Mg$_6$CrNi$_3$O$_{12}$ [R32]; PBE+U; net magnetic moment μ 0.09 Bohr magnetons per atom
ErPt$_5$ [P6/mmm]; GGA-PBEsol; net magnetic moment μ 0.43 Bohr magnetons per atom
FeCoAgPb [F$\bar{4}$3m], pressurized to 6 GPa; GGA-PBE; net magnetic moment μ 1.02 Bohr magnetons per atom
Sr$_2$RuTaO$_6$ [P4/mmm]; SCAN; net magnetic moment μ 0.11 Bohr magnetons per atom
NaMnGaF$_6$ [P$\bar{3}$1c]; r²SCAN; net magnetic moment μ 0.56 Bohr magnetons per atom
Cd$_4$Mn$_2$Se$_3$Te$_3$ [Pm], biaxial ε$_∥$ = -3.6%, (001) plane; r²SCAN; net magnetic moment μ 0.83 Bohr magnetons per atom
Eu$_7$F$_{12}$ClBr [P$\bar{6}$]; PBE+U; net magnetic moment μ 2.33 Bohr magnetons per atom
olivine-type lithium cobalt phosphate, uniaxial strain ε = +1.5% along [010]; GGA-PBE; net magnetic moment μ 0.43 Bohr magnetons per atom [measured: unstrained LiCoPO4 (olivine, orthorhombic, Pnma): saturation moment per atom = 0.5143 μB (along b, pulsed-field magnetization)]
Mn$_3$FeNi$_{12}$ [P4/mmm]; GGA-PBEsol; net magnetic moment μ 1.13 Bohr magnetons per atom
Fe$_3$Sb$_4$O$_6$F$_6$ [I$\bar{4}$3m]; PBE+U; net magnetic moment μ 0.63 Bohr magnetons per atom
Co$_4$MgGe [P$\bar{6}$m2], pressurized to 15 GPa; GGA-PBE (remark: doubtful); net magnetic moment μ 0.51 Bohr magnetons per atom
DyLaNi$_2$C$_4$ [Amm2], biaxial ε$_∥$ = -1.2%, (001) plane; GGA-PBEsol; net magnetic moment μ 0.59 Bohr magnetons per atom